Computed values

Crystal	Space group	System	Method	Remark	Result	experiment
anhydrous magnesium sulfate	Cmcm	-	PET-OMAD-S (machine-learned potential)	-	K_0 70 GPa	bulk modulus = 64.11 GPa (neutron powder diffraction to 6.4 GPa at room temperature)
Ga3NSbAs	Cc	-	PET-OMAD-S (machine-learned potential)	-	E_f -0.13 eV atom⁻¹	-
InYTe2	R3m	fixed InBiTe2 cell	WC	-	calculated band gap E_g 0.16 eV	-
BaSrCu2Si2	P-3m1	-	GGA-PBEsol	-	volume 23.0 A^3/atom	-
SrCaPt2Ga4	Amm2	-	r²SCAN	-	volume 20.5 A^3/atom	-
cubic zinc telluride	-	-0.5% (001) biaxial strain	r²SCAN	-	volume 28.4 A^3/atom	unstrained ZnTe (F-43m): volume = 28.22 Å³/atom (diffraction)
Ti5S4	I4/m	-	PET-OMat-S (machine-learned potential)	-	K_0 98 GPa	-
CoNiTe2O2	P4mm	+2.4% (001) biaxial strain	GGA-PBEsol	-	ε_⊥ (normal to the (001) plane) -3.228 %	-
antiperovskite Fe3PdN	-	-	optB86b-vdW+SOC	-	net magnetic moment μ 1.61 μB/atom	-
Bi3AlO	Pm-3m	-	MACE-MPA-0 (machine-learned potential)	-	softest optical mode frequency at q = 0 (negative if unstable) -67.90 1/cm	-
Ta2Nb3W	R-3m	-	mBEEF	-	E_f 0.11 eV atom⁻¹	-
MnAu4	I4/m	-	GGA-PBEsol	-	electronic density of states near the Fermi level (within about 0.2 eV) 0.310 states/eV per atom; spin polarization near E_F -3.50 %; largest local spin magnetic moment μ_spin 3.992 μ_B	ordered moment = 4.15 μB (for Mn, ordered alloy)
rhombohedral perovskite potassium metaniobate	-	-0.5% (10-10) biaxial strain	RS-DDH	-	calculated band gap E_g 3.78 eV	-
Y2Cu2Te	P-6m2	-	HSE	-	electronic density of states near the Fermi level (within about 0.2 eV) 0.494 states/eV per atom	-
Ir2Ru	Immm	-	r²SCAN	-	crystallographic density D_x 19.14 g/cm3; mean nearest-neighbour (NN) spacing 2.689 angstrom; cell parameter a 2.706 angstrom; cell parameter along the b axis 3.829 angstrom; unit cell dimension c 8.132 angstrom; mean bond length between the Ru site and its 12 nearest neighbours 2.706 angstrom	-
ReIr5	Cmmm	+1.5% biaxial strain in the (001) plane	HSE	-	softest optical mode frequency at q = 0 (negative if unstable) 66.51 1/cm	-
Sn5C4Ge	Cm	-	GGA-PBEsol	-	E_f 0.73 eV atom⁻¹	-
CaMg2PAs	P3m1	-	GGA-PBEsol	without LO-TO splitting	highest-frequency Γ mode without LO–TO splitting 309 1/cm	-
TaBS	R-3m	fixed TaBSe cell	r²SCAN	-	electronic density of states near the Fermi level (within about 0.2 eV) 0.143 states/eV per atom	-
CsNaMg2As2	P4mm	-	LDA	-	volume 27.0 A^3/atom	-
BePbSb2	I-42d	-1% (100) biaxial strain	GGA-PBEsol	-	softest optical mode frequency at q = 0 (negative if unstable) 38.75 1/cm	-
antiperovskite Mg3NAs	Pm-3m	-	r²SCAN	-	volume 14.9 A^3/atom	-
Na2HgSiSeTe3	Cm	-	HSE	-	effective mass of electrons 0.16 m_e	-
Li8PoTe3	Pm-3m	-	HSE	-	E_f -1.13 eV atom⁻¹	-